Calculated properties

hexagonal In₆CuSb₂ (space group P6̄2m, hexagonal); PBEsol; density of states within about 0.2 eV of the Fermi energy 0.446 states/eV per atom; second-order elastic constant C11 62.28 GPa; second-order elastic constant C12 69.72 GPa; second-order elastic constant C13 40.76 GPa; second-order elastic constant C33 65.54 GPa; second-order elastic constant C44 10.19 GPa
monoclinic Pt₇Mg₃ (space group C2/m, monoclinic); r²SCAN; shortest nearest-neighbor distance 2.705 Å
orthorhombic CuNiSc (space group Cmcm, orthorhombic); PBEsol; atomic volume 14.2 Å^3/atom
rutile-type iridium oxide, rhenium-on-iridium substitution (Re_Ir), 1 in 8; vdW-DF2; density of states within about 0.4 eV of the Fermi energy 0.472 states/eV per atom; spin polarization near the Fermi level -1.46 %; maximum atom-resolved spin moment 0.163 Bohr magnetons
orthorhombic Al₄Ba₄P₄ON (space group Cmmm, orthorhombic); r²SCAN-L; atomic volume 24.2 Å^3/atom
Zr6RuInSi (space group P-6); r²SCAN-L; density of states within about 0.4 eV of the Fermi energy 1.084 states/eV per atom; Zr₆RuSi₂–Zr₆RuIn₂ mixing energy (P6̄2m endmembers as reference) -9.849 meV/atom
Ga4Ge4Te3S (space group Pm); TASK; hole eff. mass (directional harmonic avg.) 0.278 m0
tetragonal IrW(110) surface (space group P4/mmm, tetragonal), 5.8 Å film; LDA (remark: doubtful: it includes the strain energy of another functional's geometry); γ_surf 4.00 J/m^2
Zr3TiMo2N6 (space group C2/m), (110) surface, 8.9 Å film; HSE06; calculated band-gap energy 0.00 eV
monoclinic In₂SSeTe (space group Cm, monoclinic), two-dimensional crystal, 1 layer; HSE06+D3(BJ) (remark: doubtful); calculated band-gap energy 0.36 eV
Cd5SeTe4 (space group Cm), I substituting for Te (site 2 of 2), 1 in 12; r²SCAN; calculated maximum bandgap in the neighbourhood of the Fermi energy 1.002 eV; calculated gap between the highest occupied and lowest unoccupied levels 0.000 eV; vs experimental value: undoped Cd5SeTe4 (alloy, F-43m): band gap = 1.43 eV (photoluminescence)
tetragonal ZnAgZr₄(110) surface (space group P4/mmm, tetragonal), 4.6 Å film; BEEF-vdW; density of states within about 0.2 eV of the Fermi energy 1.429 states/eV per atom
cubic AlCuRhHf (space group F4̄3m, cubic); PBEsol; second-order elastic constant C44 56.07 GPa; polycrystalline Poisson's ratio ν (Hill average) 0.388; polycrystalline longitudinal elastic wave velocity v_l 4.726 km s⁻¹; aggregate shear-wave velocity V_S 2.019 km s⁻¹; Debye temperature from elastic constants 275.1 K
TbCuSb2 (space group P4/nmm), (100) surface, 4.3 Å film; PBEsol; magnetic moment 1.42 μB/atom
Cu₂Au₈Mn, (110)-oriented film, about 8 Å thick (on the ordered crystal's own axes), with Hg for the outermost Au; HSE06; density of states within about 0.2 eV of the Fermi energy 0.284 states/eV per atom; maximum atom-resolved spin moment 4.535 Bohr magnetons
rhombohedral Al₃VZr₂ (space group R3̄m, rhombohedral), neutral vacant vanadium site (Va_V), 24-atom cell, from the pure elements; PBEsol; E_form 1.63 eV
Sc8As3Te4S (space group R-3m), neutral As-on-Sc antisite (next to 2 As, 1 S and 3 Te), 32-atom cell; PBEsol; density of states within about 0.4 eV of the Fermi energy 0.441 states/eV per atom
Pt5Sn (space group Cmmm), neutral Pt vacancy (site 2 of 3), 36-atom cell; r²SCAN; mean outward displacement of first-shell atoms from the defect site -0.062 Å; greatest distance moved by any host atom 0.148 Å
orthorhombic V₃C(010) surface (space group Pnma, orthorhombic), 13.1 Å film; r²SCAN+rVV10; WF 4.07 eV
hexagonal barium iridate (BaIrO₃) (space group P6₃mc, hexagonal), (101̄0) slab, 9.9 Å film; r²SCAN; mean nearest-neighbour (NN) spacing 2.163 Å; slab thickness d between the centres of the outermost atoms 8.130 Å; shortest nearest-neighbor distance 2.003 Å
trigonal Ga₈P₃As₂Sb₃ (space group P3m1, trigonal); PBE0+SOC; calculated maximum bandgap in the neighbourhood of the Fermi energy 0.266 eV; calculated gap between the highest occupied and lowest unoccupied levels 0.266 eV
2H beta-gallium selenide, bismuth-on-selenium substitution (Bi_Se), 1 in 16; TM (remark: doubtful); total magnetic moment per cell 0.385 Bohr magnetons; maximum atom-resolved spin moment 0.097 Bohr magnetons
hexagonal CuAgK₂Te₂ (space group P6̄m2, hexagonal), radium-on-potassium substitution (Ra_K), 1 in 8; HSE06 (remark: doubtful: it includes the strain energy of another functional's geometry); substitution energy 0.32 eV
Ni5Si (space group Cmmm), neutral Ni vacancy (site 3 of 3), 36-atom cell; PBEsol (remark: doubtful); total magnetic moment per cell 3.277 Bohr magnetons